Computed values

Calculations on Sn<sub>3</sub>GeSi<sub>10</sub> (space group R3m, #160) with DFT (r2SCAN) yield a mean atomic volume of 23 Å³ per atom.

Calculations on the magnesium scandium oxide MgSc<sub>2</sub>O<sub>4</sub> (space group Fd-3m, #227) with LAK (remark: doubtful: it includes the strain energy of another functional's geometry) yield a ΔH<sub>f</sub> of -3.6 eV per atom.

As measured, BaCd2Ge2 (I4/mmm) has a volume of 25.03 Å³/atom (298 K, diffraction). With DFT (PBEsol), we obtain for the barium cadmium germanide BaCd<sub>2</sub>Ge<sub>2</sub> (space group Fmmm, #69) a mean atomic volume of 24 Å³ per atom.

Calculations on Ga<sub>2</sub>S<sub>2</sub>Se (space group Imm2, #44) with PBEsol+D3 (remark: doubtful: it includes the strain energy of another functional's geometry) yield a ΔH<sub>f</sub> of -0.7 eV per atom.

With hybrid DFT (HSE06), we obtain for the beryllium cadmium selenide Be<sub>2</sub>CdSe<sub>3</sub> (space group Cc, #9) a calculated energy band gap of 3.3 eV.

With MS2, we obtain for the Hf-Rh compound Hf<sub>3</sub>Rh (space group Fm-3m, #225) a mean atomic volume of 19 Å³ per atom.

Calculations on cubic spinel Zn<sub>2</sub>SiO<sub>4</sub> with DFT (r2SCAN) yield a highest zone-center phonon frequency of the computed cell of 829.4 1/cm.

Calculations on Pd2Cu2Zn (space group I4/mmm) with WC yield an electronic DOS in a window of about ±0.2 eV centered on the Fermi energy of 0.252 states/eV per atom.

With DFT (r2SCAN), we obtain for the potassium lutetium oxide KLuO<sub>2</sub> (space group P6<sub>3</sub>/mmc, #194) a calculated E<sub>g</sub> (direct) of 4.265 eV.

With HISS+SOC, we obtain for AsTe<sub>2</sub> (space group C2/m, #12) (at the lattice parameters of SbTe<sub>2</sub>) a calculated energy band gap of 0.4 eV.

Calculations on ZrGeO<sub>4</sub> (space group I-4m2, #119) with hybrid DFT (HSE06) yield a calculated E<sub>g</sub> (direct) of 5.194 eV.

With DFT (r2SCAN), we obtain for the rubidium lithium oxide Rb<sub>7</sub>LiO<sub>4</sub> (space group P-43m, #215) an average electron effective mass of 0.38 mₑ.

With rVV10, we obtain for LaHI2 (space group R3m) a ΔH<sub>f</sub> of -1.6 eV per atom.

Calculations on Cu2VTeS3 (space group Cm) (+1.5% biaxial strain in the (001) plane) with HSE06+D3(BJ) yield a mean atomic volume of 21 Å³ per atom.

With DFT (LDA), we obtain for the potassium silver yttrium chloride KAg<sub>2</sub>YCl<sub>6</sub> (space group R-3, #148) (remark: doubtful) a hole eff. mass (directional harmonic avg.) of 3.426 mₑ.

With PBEsol0, we obtain for RbRhTe2 (space group R-3m) a mean atomic volume of 28 Å³ per atom.

Calculations on the barium platinum telluride BaPtTe (space group I4<sub>1</sub>md, #109) with PET-OMat-S (machine-learned potential) yield a mean atomic volume of 30 Å³ per atom.

With BEEF-vdW, we obtain for the lithium nitride Li<sub>3</sub>N (space group Pm-3m, #221) (ε_[001] = -2%, uniaxial) an E(ε) − E(0) of 2.507 meV atom⁻¹ and a longitudinal stress in uniaxial tension (+) or compression (−) of -2.617 GPa.

Calculations on the Ta-Rh-Ni-Mn compound TaRhNiMn (space group I-4m2, #119) with hybrid DFT (HSE06) (remark: doubtful: it relaxed to a cell whose proportions differ from the given one's by over 8%) yield a magnetic moment of 0.0 μB per atom.

With GAM, we obtain for Ga4SeSTe4 (space group P1) an average electron effective mass of 0.18 mₑ.

In the lab, Bi2Te3 (rhombohedral tetradymite, R-3m) at ambient pressure shows a band gap of 0.15 eV (spectroscopy). With M06-2X, we obtain for rhombohedral Bi<sub>2</sub>Te<sub>3</sub> (space group R-3m, #166) (pressure: 3 GPa) a calculated energy band gap of 3.1 eV.

With MACE-MPA-0 (machine-learned potential), we obtain for ordered K0.5Rb1.5PdH2 (space group Amm2) (-1.6% axial strain in the [010] direction) (remark: without LO-TO splitting) a highest phonon wavenumber at q = 0 (without LO–TO splitting) of 1685 1/cm.

Calculations on Sn2S3Se (space group P-3m1) with r2SCAN+D3(BJ) yield a density ρ of 4.783 g/cc, a mean nearest-neighbor separation of 2.596 Å, a lattice constant a of 7.398 Å, a unit cell dimension c of 6.043 Å and an average distance from the Sn site to its 6 nearest neighbors of 2.605 Å.

Calculations on the cesium mercury zirconium sulfide Cs<sub>2</sub>Hg<sub>3</sub>Zr<sub>2</sub>S<sub>8</sub> (space group P-1, #2) with DFT (PBEsol) yield a lowest ω<sub>opt</sub>(Γ) (< 0 if imaginary) of 22.01 1/cm, an average electronic part of the relative permittivity of 5.727 and an orientationally averaged refractive index in the long-wavelength limit of 2.393.